NiTi4Sb4 (space group C2/m, no. 12) by r²SCAN => E_f -0.5 eV per atom
HfTbN2F (space group P3m1, no. 156) by r²SCAN => E_f -2.4 eV per atom
W2Tl3Cl9 (space group R3m, no. 160) by r2SCAN+U => E_f -1.1 eV per atom
MgSO4·4H2O (space group P1) by r2SCAN+rVV10 => E_f -1.4 eV per atom; vs measured: MgH8SO8 (P21/c): formation enthalpy = -2499 kJ/mol (powder, 298.15 K, solution calorimetry in water)